Computed values

PtMo₃ [P2/m] was studied in DFT (r2SCAN), where its electronic DOS in a window of about ±0.4 eV centered on the Fermi energy equals 0.799 states/eV per atom.

Within PET-OMat-S (machine-learned potential), YAuAgAl [Imm2] is found to have a cell volume per atom of 19.8 Å3/atom.

Within LDA+U, KNa2VO4 [I-42m] (at 2.5 GPa) is found to have a cell volume per atom of 13.4 Å3/atom.

Within r2SCAN+SOC, Cu₃HfS₄ [P4̄3m] is found to have an enthalpy of formation of -0.72 eV atom⁻¹.

Within DFT (r2SCAN), CoSi₂ [I4/mcm] is found to have an a of 5.434 Å, a unit cell dimension c of 4.804 Å, a crystal density of 5.389 g cm⁻³ and an average distance from each atom to its closest neighbor of 2.372 Å. As measured, CoSi2 (cubic, Fm-3m) has a density of 4.95 g/cm³.

Sb₃AsO₄F₄ [P1] was studied in rVV10, where its me* equals 0.87 m₀.

Nb₂MgO₆ [C2/m] (on the lattice of MgV2O6) was studied in HISS+SOC, where its calculated minimum vertical band gap equals 6.643 eV. In experiments on unstrained Nb2MgO6 (Pbcn), the optical gap is 4.2 eV (single crystal, 15 K, optical absorption edge).

Within optPBE-vdW, HgTe [P4₂/mnm] (+1.5% biaxial strain in the (001) plane) is found to have a lowest zone-centre optic mode frequency (negative when imaginary) of -26.59 cm⁻¹.